First-principles data

Calculations on Zn9Li (space group P4/mmm) with HSE06 yield a volume of 15.2 Å³/atom.
Calculations on B2NP (space group P-4m2) (-2% biaxial strain in the (001) plane) with HSE06 yield a calculated band gap of 1.45 eV.
Calculations on SnGeSi6 (space group Pmm2) (+1.5% shear strain between [010] and [001]) with GFN1-xTB (tight binding) yield an energy relative to the unstrained cell of 0.708 meV/atom and a shear stress of 0.654 GPa.
Calculations on Ba2ScLiO4 (space group P4/mmm) with r²SCAN yield a formation energy of -2.93 eV/atom.
With SevenNet-0 (machine-learned potential), we obtain for cubic zirconium trialuminide a volume of 17.3 Å³/atom. In experiments on ZrAl3 (I4/mmm), the volume is 17.28 Å³/atom (diffraction).
With HISS, we obtain for 2H-niobium(IV) selenide (space group P63/mmc) (+3% shear strain between [1-100] and [0001]) a density of states within about 0.2 eV of the Fermi level of 0.746 states/eV per atom.
With HSE06, we obtain for CsLi2P (space group R-3m) a calculated band gap of 1.26 eV.
With PBEsol, we obtain for Zr2TeSe (space group Imma) (remark: doubtful: it relaxed to a cell whose proportions differ from the given one's by over 8%) a bulk modulus of 55 GPa.
Calculations on LiAgAl2TeSe3 (space group Cm) with HSE06 yield a mean distance from Se to its 4 nearest neighbours of 2.513 Å and a mean distance from Te to its 4 nearest neighbours of 2.678 Å.
With r²SCAN, we obtain for Sc3In3GaN7 (space group R3m) (-1% biaxial strain in the (0001) plane) a volume of 11.4 Å³/atom.
Calculations on BaCa2SeO6 (space group R-3) with MACE-MPA-0+D3(BJ) (machine-learned potential) yield a formation energy of -2.30 eV/atom.
With PBEsol, we obtain for NaLiH2 (space group P4/mmm) a volume of 11.1 Å³/atom.